DFT results

| formula | space group | system | lab value | functional | result |
|---|---|---|---|---|---|
| trigonal Cl6Mg2Pb | No. 162 | - | - | TM | calculated minimum direct band gap 4.425 eV |
| tetragonal Ca2O6SbSc | No. 123 | - | - | DFT (LDA) | calculated minimum direct band gap 1.633 eV |
| BaCaPCl | R3m | - | - | DFT (r2SCAN) | calculated minimum direct band gap 1.738 eV |
| orthorhombic AuBaScTe3 | No. 63 | (001) biaxial strain, ε = -2.4% | - | hybrid DFT (HSE06) | calculated minimum direct band gap 1.109 eV; strain energy 11.00 meV atom⁻¹; direction-averaged in-plane stress σ_ip (positive for tension) -2.539 GPa |
| rhombohedral F6RhSb | No. 148 | - | - | DFT-PBEsol | calculated minimum direct band gap 1.468 eV |
| InSe | - | 2D slab, uniaxial ε = -0.8% along the shortest lattice translation | - | PBE0@PBE | calculated minimum direct band gap 2.996 eV |
| triclinic C12H10Cl2HgN2O4 | No. 2 | - | - | DFT (LDA) | calculated minimum direct band gap 1.917 eV |
| monoclinic Ba2LaO6Ta | No. 12 | ε_[100] = +0.5%, uniaxial | - | hybrid DFT (HSE06) | calculated minimum direct band gap 5.170 eV |
| rhombohedral GeH12SiSr2 | No. 166 | - | - | hybrid DFT (HSE06) | calculated minimum direct band gap 3.301 eV; hole eff. mass (directional harmonic avg.) 0.730 mₑ |
| Hf4ZrS6Se4 | P3m1 | at 2 GPa | - | rev-vdW-DF2 | calculated minimum direct band gap 1.171 eV |
| Zn2CdHgSe4 | I-42m | - | - | HSEsol | calculated minimum direct band gap 1.296 eV |
| Zn7S3Se4 | Imm2 | - | - | hybrid DFT (HSE06) | calculated minimum direct band gap 2.582 eV |
| trigonal Cl4Sb4Se3Te | No. 156 | biaxially strained by -2.4% in the (0001) plane, cell otherwise fixed | - | DD-RSH-CAM | calculated minimum direct band gap 1.768 eV |
| orthorhombic BiO4Ta | No. 52 | - | BiO4Ta (P-1): band gap 2.77 eV (powder, UV-visible diffuse reflectance) | TASK | calculated minimum direct band gap 4.323 eV |
| orthorhombic GeHf2O8Sn | No. 65 | - | - | DFT (r2SCAN) | calculated minimum direct band gap 2.650 eV |
| cubic Bi2O7Si2 | No. 227 | - | - | DFT-PBEsol | calculated minimum direct band gap 3.327 eV |